DFT results

## hexagonal potassium peroxide (space group P-62m)
HSE06@PBE results
calculated smallest direct gap: 4.015 eV

## monoclinic In2Al2P3As (space group Pm), at the lattice parameters of In2Al2P3Sb
HSE results
calculated smallest direct gap: 1.533 eV

## orthorhombic PAsO4 (space group Pnma), -2.4% biaxial strain parallel to (001), zero out-of-plane strain
rev-vdW-DF2 results
calculated smallest direct gap: 4.740 eV

## tetragonal LaMnAsO (space group P4/nmm), at p = 4 GPa
HSE results
calculated smallest direct gap: 1.659 eV
largest spin moment on one atom: 3.879 μB
lab value: LaMnAsO (ZrCuSiAs type, P4/nmm) at ambient pressure: ordered moment 3.34 μB (for Mn, G-type antiferromagnetic, approximate value); LaMnAsO (tetragonal, P4/nmm) at ambient pressure: band gap 1.07 eV (ceramic, DC resistivity)

## orthorhombic NaCuH2S2 (space group Pccm)
HSE03 results
calculated smallest direct gap: 2.804 eV

## zinc-blende GeC (space group F-43m), -0.75% biaxial strain in the (110) plane
GW (G₀W₀@PBEsol) results
calculated smallest direct gap: 4.463 eV

## antifluorite sodium selenide
GW (G₀W₀@PBE) results
calculated smallest direct gap: 3.535 eV

## WO3 (space group Cmcm)
GGA-PBE results
calculated smallest direct gap: 1.492 eV
lab value: WO3 (P21/c): smallest direct gap 3.5 eV (direct optical gap, photoelectrochemical)

## monoclinic Zn2HfSnN4 (space group Pc)
HSEsol results
calculated smallest direct gap: 2.318 eV

## trigonal ZrSSe (space group P3m1)
HSE06+D3(BJ) results
calculated smallest direct gap: 1.975 eV

## monoclinic Ta3VN4O4 (space group Cm)
GGA-PBEsol results
calculated smallest direct gap: 1.384 eV

## Cs2SiF6 (space group Fm-3m)
GW (G₀W₀@PBEsol) results
calculated smallest direct gap: 11.01 eV